Calculated properties

monoclinic Ti₂ZrMoS₈ in P2/m, monoclinic was studied in DFT (LDA), where its density of states within about 0.4 eV of the Fermi level equals 0.453 states/eV per atom and its largest spin moment on one atom equals 0.000 μB.
Within PET-OMat-S (machine-learned potential), cubic Hf₃Sn in Pm3̄n, cubic is found to have a bulk modulus of 105 GPa.
Within revTPSS, 21R-SiC (at 6 GPa) is found to have a calculated band gap of 1.7 eV. Experiment gives SiC (21R, R3m) at ambient pressure a band gap of 2.86 eV (4.2 K, indirect, exciton gap (exciton binding energy not added)).
hexagonal PtCu₆Tl in P6̄m2, hexagonal was studied in DFT-r2SCAN (remark: doubtful), where its density of states within about 0.2 eV of the Fermi level equals 0.309 states/eV per atom.
Ga7P4As3 in R3m was studied in GFN1-xTB (tight binding), where its volume equals 23 Å³ per atom.
Within evGW@r²SCAN, Ge2Sb4SeTe7 in Pm (+3.38% shear strain between [010] and [001]) (remark: doubtful) is found to have a calculated smallest direct gap of 0.420 eV.
Within DFT-PBEsol, tetragonal Co₂FeAl₄ in I4mm, tetragonal is found to have a net moment of 0.4 μB per atom.
Co3Pt2Fe3 in R-3m was studied in DFT-PBEsol, where its energy of formation equals 0.0 eV per atom.
trigonal W₂IrCo₂Si₄ in P3m1, trigonal was studied in PET-OMat-S (machine-learned potential), where its bulk modulus equals 184 GPa.
hexagonal Mg₇In in P6̄m2, hexagonal was studied in vdW-DF2, where its energy of formation equals 0.0 eV per atom.
Within PET-MAD-S 1.6 (machine-learned potential), trigonal Mg₂BeCd₃Te₆ in P3m1, trigonal (-0.5% biaxial strain in the (0001) plane) is found to have an energy relative to the unstrained cell of 0.352 meV/atom and a mean in-plane stress, positive in tension of -0.347 GPa.
trigonal Pt₂Mg₃ in P3̄m1, trigonal was studied in DFT-PBEsol, where its volume equals 18 Å³ per atom.
HfSiO4 in Cmmm was studied in DFT-r2SCAN, where its volume equals 10 Å³ per atom. In experiments on HfSiO4 (I41/amd), the volume is 10.73 Å³/atom (diffraction).
Within DFT-r2SCAN, V2MoC2 in Cmc21 (on the lattice of V2CrC2) is found to have a density of states within about 0.2 eV of the Fermi level of 0.519 states/eV per atom.
orthorhombic WCuAl in Imma, orthorhombic was studied in MACE-MPA-0 (machine-learned potential), where its volume equals 14 Å³ per atom.
tetragonal Sc₂AuIn₈ in P4/mmm, tetragonal was studied in DFT-r2SCAN, where its energy of formation equals -0.3 eV per atom.
Within HSE06+D3(BJ), monoclinic C₁₀H₈N₂Te₂ in P2₁/c, monoclinic is found to have a calculated smallest direct gap of 3.236 eV.
BiOF in R-3m was studied in DFT-PBEsol, where its shear modulus (Hill average) equals 36.56 GPa, its Young's modulus (Hill average) equals 95.46 GPa, its elastic constant C11 equals 152.9 GPa, its elastic constant C12 equals 67.76 GPa and its elastic constant C13 equals 54.06 GPa.
Within rev-vdW-DF2, tetragonal Fe₄STe₃ in P4mm, tetragonal (+4.5% biaxial strain in the (001) plane) is found to have an energy relative to the unstrained cell of 32.33 meV/atom and a mean in-plane stress, positive in tension of 5.332 GPa.
YTaN2O in Fmmm (on the lattice of LaTaN2O) was studied in DFT-HSE06, where its calculated band gap equals 1.9 eV. In experiments on unstrained YTaN2O (alloy, Pnma), the band gap is 2.1 eV (diffuse reflectance).
cubic RbNaCu₂H₄ in F4̄3m, cubic was studied in DFT-HSE06, where its calculated smallest direct gap equals 3.195 eV and its hole mass (harmonic mean over directions) equals 0.608 m_e.
monoclinic Rb₂K₂AuBr₂Cl in P2/m, monoclinic was studied in PET-OMat-S (machine-learned potential), where its energy of formation equals -1.5 eV per atom.
tetragonal YIr₂Si₂ in P4/nmm, tetragonal (+1.2% uniaxial strain along [001]) was studied in PET-OMat-S (machine-learned potential), where its volume equals 17 Å³ per atom. When unstrained YIr2Si2 (P4/nmm) is measured, the volume is 16.12 Å³/atom (293 K, diffraction).
Within PBEsol+SOC, L12 VRh₃ (+1.6% biaxial strain in the (001) plane, other dimensions held) is found to have a mean Fermi velocity of 4.511 10⁵ m/s.